DFT results

Q: What does DFT (r2SCAN) give for O3PbSi [Pm-3m] ((001) in-plane biaxial strain of -4.5%, no out-of-plane cell relaxation) (remark: doubtful)?
A: The refractive index difference n_e − n_o is -0.025.
Measurements on unstrained O3PbSi (alamosite, P2/c) find a size of the birefringence of 0.021 (single crystal, at 589 nm).

Task: estimate the hybrid DFT (HSE06) result for BiCsRb2 [Fm-3m].
Answer: computed smallest direct gap 0.821 eV

Q: What does DFT (r2SCAN) give for Ge2Sc [Cmcm] (ε = +3.6% along [001], all other strain components zero) (remark: without LO-TO splitting)?
A: The ω_max(Γ) is 252 cm^-1.

Task: estimate the TPSS result for Al3BP3Sb [P3m1].
Answer: N(E) within ~0.2 eV of E_F 0.141 states/eV per atom

Task: estimate the DFT-PBEsol result for Ca4Po3Te [Pm-3m] (+1.2% (001) biaxial strain) (remark: doubtful).
Answer: static relative permittivity 14.1

Task: estimate the DFT-PBEsol result for InNY2 [P63/mmc].
Answer: bulk resistivity at room temperature 39.2 micro-ohm cm

Task: estimate the rigid-ion Morse (force field) result for θ-Al2O3 ([100] axis strained uniaxially by +1.6%).
Answer: average volume per atom 9.0 Å^3/atom
When unstrained Al2O3 (C2/m) is measured, the volume is 9.37 Å³/atom (diffraction).

Task: estimate the DFT (r2SCAN) result for InLa [Cmcm].
Answer: average volume per atom 33.3 Å^3/atom

Task: estimate the DFT-PBEsol result for FeGeK2Te4 [I-42m].
Answer: average volume per atom 31.0 Å^3/atom

Task: estimate the DFT (r2SCAN) result for Ag2Se2Sr [P-3m1] (remark: without LO-TO splitting).
Answer: ω_max(Γ) 165 cm^-1

Q: What does DFT (LDA) give for BaSb2Sr2 [P-3m1]?
A: The Voigt–Reuss–Hill shear modulus is 16.86 GPa, the Hill Young's modulus E_H is 43.27 GPa, the C11 is 62.93 GPa, the C12 is 26.41 GPa and the C13 is 24.62 GPa.

Q: What does MACE-MPA-0 (machine-learned potential) give for C3Ti5W [P3m1]?
A: The Voigt–Reuss–Hill shear modulus is 47.33 GPa, the Hill Young's modulus E_H is 130.0 GPa, the C11 is 355.1 GPa, the C12 is 106.8 GPa, the C13 is 77.45 GPa and the C33 is 307.2 GPa.